Simulation summary

## RhPd8Pb in Amm2, No. 38
DFT-PBE results
energy of formation: -0.06 eV per atom

## Tl3HgTeO5 in P-1, No. 2
r2SCAN+rVV10 results
energy of formation: -0.87 eV per atom

## CuRh2O6 in Pnnm
DFT-r2SCAN results
energy of formation: -0.75 eV per atom

## Ba3RuON4 in I4/mcm, No. 140
DFT-r2SCAN results
energy of formation: -1.03 eV per atom

## BaI2 in Pnma, No. 62
r2SCAN+rVV10 results
energy of formation: -2.06 eV per atom
lab value: formation enthalpy = -605 kJ/mol (298 K)

## KNbI3 in C2/m, No. 12
r2SCAN+rVV10 results
energy of formation: -0.92 eV per atom

## NaCaIrH6 in F-43m, No. 216
DFT-r2SCAN results
energy of formation: -0.65 eV per atom

## Pd2PtS6 in P21/c
r2SCAN+rVV10 results
energy of formation: -0.35 eV per atom

## NaLi5(CO3)3 in P3_1, No. 144
DFT-HSE06 results
energy of formation: -1.93 eV per atom

## monoclinic BaCO3 in P21/m
DFT-PBE results
energy of formation: -2.28 eV per atom
lab value: BaCO3 (witherite, Pnma): formation enthalpy = -1216.3 kJ/mol (298 K)

## Cs2NaMnCl6 in I4/mmm, No. 139
r2SCAN+U results
energy of formation: -1.89 eV per atom

## Sn2P2S6 in R-3, No. 148
r2SCAN+rVV10 results
energy of formation: -0.36 eV per atom

## CsBaAsP6 in P2_1/m, No. 11
DFT-PBEsol results
energy of formation: -0.45 eV per atom

## ordered NiSe1.5S0.5 in P2/m, No. 10
DFT-r2SCAN results
energy of formation: -0.33 eV per atom

## LuYV2O8 in I-4m2, No. 119
DFT-r2SCAN results
energy of formation: -3.27 eV per atom

## Te3Cl2 in P21/c
r2SCAN+rVV10 results
energy of formation: -0.36 eV per atom
lab value: formation enthalpy = -154 kJ/mol (298 K, e.m.f. of galvanic cells)

## ScMoC2 in P-6m2, No. 187
DFT-r2SCAN results
energy of formation: -0.39 eV per atom

## Bi2Ge2Te5 in C2/m, No. 12
r2SCAN+D4 results
energy of formation: -0.14 eV per atom
lab value: Bi2Ge2Te5 (P-3m1): formation enthalpy = -210 kJ/mol, or -0.2418 eV/atom (powder, 298 K, EMF of concentration cells)

## CeRuTe in F-43m, No. 216
DFT-r2SCAN results
energy of formation: -0.81 eV per atom

## AsCl5 in Pmmn, No. 59
r2SCAN+D4 results
energy of formation: -0.63 eV per atom

## L12 TaCo3
DFT-r2SCAN results
energy of formation: -0.08 eV per atom

## MgNi2H3 in I4/mmm, No. 139
DFT-PBE results
energy of formation: -0.19 eV per atom

## MnBr2 in P-1, No. 2
r2SCAN+rVV10 results
energy of formation: -1.20 eV per atom
lab value: MnBr2 (trigonal, P-3m1): formation enthalpy = -379 kJ/mol (298 K)

## Hf6NiGa2 in P-62m, No. 189
DFT-r2SCAN results
energy of formation: -0.42 eV per atom

## Tl3NbO4 in Imm2
r2SCAN+rVV10 results
energy of formation: -1.72 eV per atom

## ilmenite-type CoTiO3
r2SCAN+U results
energy of formation: -2.51 eV per atom
lab value: formation enthalpy = -1207 kJ/mol (298 K)

## ordered PI0.5Br0.5Cl3 in Cm, No. 8
r2SCAN+D4 results
energy of formation: -0.63 eV per atom

## AgZnMo2F16 in I4/m, No. 87
r2SCAN+U results
energy of formation: -2.31 eV per atom

## Ca2TiF6 in I4/mmm, No. 139
DFT-r2SCAN results
energy of formation: -3.89 eV per atom

## ordered Ta0.5Nb0.5N in Imm2, No. 44
DFT-r2SCAN results
energy of formation: -1.31 eV per atom

## LiMnSe2 in P-3m1, No. 164
DFT-r2SCAN results
energy of formation: -1.01 eV per atom

## LiCu3BrCl3 in R3m, No. 160
r2SCAN+rVV10 results
energy of formation: -0.88 eV per atom